Computed values

crystal, space group, system, method, remark, result, lab value
Li8PbO6, R-3, shear strain of +4.5% between the [1-100] and [0001] directions, PBEsol, doubtful, directional harmonic mean hole mass ⟨1/m_h*⟩⁻¹ 1.607 m_e, -
Ge8Se3Te5, Cm, "+3% biaxial strain in the (001) plane, other dimensions held", HSE06@PBE, -, computed E_g 0.53 eV, -
VSnS4, -, "sheet, on the lattice of NbSnS4", PBEsol, -, D(E) averaged from about 0.2 eV below to about 0.2 eV above E_F 0.425 states/eV per atom; spin polarization ratio near the Fermi energy 57.13 %; largest single-site spin moment (m_max) 0.619 μ_B, -
CsCl-type MgAu, -, pressure: 10 GPa, PBEsol, -, computed E_g 0.00 eV, -
β-Sn3N4, P63/m, -, PBEsol, doubtful: the gap is so narrow that the bands may be crossed or inverted, computed lowest direct bandgap 0.104 eV, "Sn3N4 (γ, spinel, Fd-3m): band gap = 1.55 eV"
VMoSSeTe2, P3m1, pressure: 1 GPa, PBE+D3(BJ), -, magnetization M 0.13 μ_B/atom, -
NaH6TeO6F, R3, [0001] axis strained uniaxially by -2.4%, PBEsol, doubtful, directional harmonic mean hole mass ⟨1/m_h*⟩⁻¹ 5.717 m_e, -
rock-salt ZrN, -, -, PET-OMat-S (machine-learned potential), -, bulk modulus K 239 GPa, bulk modulus = 248 GPa
SiGe, Cm, -, HSE06@PBE, -, computed E_g 1.04 eV, "Si0.5Ge0.5 (alloy, amorphous): optical gap = 1.45 eV (film, hydrogenated a-Si,Ge:H, about 50 at.% Ge, glow discharge, Tauc plot)"
NiHI, P63/mmc, [0001] axis strained uniaxially by -1.5%, PBE, -, strain-induced change in total energy 1.667 meV atom⁻¹; uniaxial stress (tension positive) -1.926 GPa, -
As2PCl, P3m1, -, PBE+D3(BJ), -, ΔE_f -0.05 eV/atom, -
NaInCl4, R-3m, at 1.5 GPa, revTPSS, -, computed lowest direct bandgap 2.812 eV, -
NiCu3, Pm-3m, on the lattice of PtCu3, WC, doubtful, D(E) averaged from about 0.2 eV below to about 0.2 eV above E_F 0.596 states/eV per atom, -
La2NiSiS6, P4/mmm, at 5 GPa, r2SCAN, -, D(E) averaged from about 0.2 eV below to about 0.2 eV above E_F 0.232 states/eV per atom, -
FeTe, Cmcm, on the lattice of VTe, PBEsol, -, magnetization M 0.00 μ_B/atom, -
PbO, -, "sheet, -2% biaxial strain in its plane", GLLB-SC, -, computed E_g 5.24 eV, -
NaSrIn3P4, P-43m, +1% (001) biaxial strain, PET-OMAD-S+D3(BJ) (machine-learned potential), -, V/N 26.5 A^3/atom, -
α′-Ag3In, Pm-3m, +1.6% (111) biaxial strain, PBE, -, lowest zone-centre optic mode frequency (negative when imaginary) 79.49 cm⁻¹, -
Co3Pd, R-3m, -, PET-OMat-S (machine-learned potential), -, lowest zone-centre optic mode frequency (negative when imaginary) 80.44 cm⁻¹, -
LaScTa2O8, Cm, +1% (001) biaxial strain, PBEsol, -, d_max from La to its first coordination shell 2.668 Å; relative change in the (001) interplanar spacing -0.569 %, -
PdNiSi4, R-3m, -, PBE, doubtful: it includes the strain energy of another functional's geometry, ΔE_f -0.24 eV/atom, -
V2Nb3Ta2C7, R3m, -, PBEsol, -, D(E) averaged from about 0.4 eV below to about 0.4 eV above E_F 0.412 states/eV per atom, -
ZnSiN2, P3m1, [1-100] axis strained uniaxially by +0.8%, PET-OMAD-S (machine-learned potential), -, V/N 10.5 A^3/atom, -
vacancy-ordered double perovskite Cs2PbCl6, -, pressure: 1.5 GPa, PW91, -, V/N 31.0 A^3/atom, Cs2PbCl6 (Fm-3m) at ambient pressure: volume = 31.39 Å³/atom (diffraction)